Simulation summary

compound & symmetry & system & method & result & measured \\
\hline
RhCu₃ & Cmmm & - & LAK & density of states within about 0.2 eV of the Fermi level 0.666 states/eV per atom; mean Fermi velocity 4.145 10⁵ m/s & - \\
ZrTiTa2Si4 & Pmm2 & - & DFT (PBE) & density of states within about 0.2 eV of the Fermi level 0.490 states/eV per atom & - \\
ordered Sn₀.₅Ge₀.₅O₂ & Pmn2₁ & - & revPBE+D3 & computed band gap 0.64 eV & - \\
ordered Ga₂.₅Al₀.₅N₂P & P3m1 & (0001) biaxial strain, ε = -3% & PET-MAD-S 1.6 (machine-learned potential) & energy relative to the unstrained cell 20.67 meV/atom; mean in-plane stress, positive in tension -8.329 GPa & - \\
wurtzite CdSe & P63mc & at 2 GPa & DFT (PBE) & hole mass (harmonic mean over directions) 0.198 m_e & CdSe (P63mc) at ambient pressure: hole mass 0.6 m_e \\
ScBiO₂S & I4mm & - & DFT (PBE) & lowest optical phonon at the zone centre (negative if imaginary) -47.49 cm⁻¹; mean electronic relative permittivity 9.323; long-wavelength refractive index (mean over directions) 3.053; birefringence (extraordinary less ordinary index) -0.293 & - \\
fluorite-type LaH₂ & Fm3̄m & - & DFT (PBEsol) & elastic Debye temperature 337.3 K & Debye temperature 348 K (calorimetric, low-temperature heat capacity) \\
ordered MgS₀.₅Se₀.₅ & R3̄m & (112̄0) biaxial strain, ε = -1.2% & DFT (PBEsol) & electron effective mass 0.32 electron masses & - \\